Calculated properties

formula & symmetry & case & functional & remark & highest phonon wavenumber at q = 0 (without LO–TO splitting) [cm⁻¹] & measured \\
\hline
α-NiS & P63/mmc & -1.2% biaxial strain in the (0001) plane & PBEsol & without LO-TO splitting & 295 & unstrained NiS (R3m): highest zone-centre phonon 370 cm⁻¹ (Raman) \\
WSeTe & - & nanosheet & PET-OMat-S (machine-learned potential) & without LO-TO splitting & 276 & - \\
Na6CTe & Pmmm & - & WC & without LO-TO splitting & 315 & - \\
TaNbP2 & Imm2 & +3% biaxial strain in the (001) plane, other dimensions held & PBEsol & without LO-TO splitting & 377 & - \\
Zn2STe & P3m1, #156 & - & Stillinger-Weber (force field) & without LO-TO splitting & 419 & - \\
Ta2O5 & Cmmm, #65 & under uniaxial strain of +2% in the [010] direction & LDA & without LO-TO splitting & 862 & - \\
PdLi2Sb & F-43m, #216 & - & PBE & without LO-TO splitting & 353 & - \\
In2MgO4 & Fd-3m, #227 & keeping the CdIn2O4 lattice & PBEsol & without LO-TO splitting & 514 & - \\
Hf2WSiO8 & Pm, #6 & - & PET-OMat-S (machine-learned potential) & without LO-TO splitting & 843 & - \\
AuHf2 & I4/mmm, #139 & biaxially strained by +4.5% in the (001) plane & PBE & without LO-TO splitting & 156 & - \\
WZ AlAs & - & - & r2SCAN+D3(BJ) & without LO-TO splitting & 370 & AlAs (zinc blende, F-43m): highest zone-centre phonon 363 cm⁻¹ (Raman) \\
HgLiP & F-43m, #216 & biaxially strained by +3% in the (111) plane & PBE+D3(BJ) & without LO-TO splitting & 273 & - \\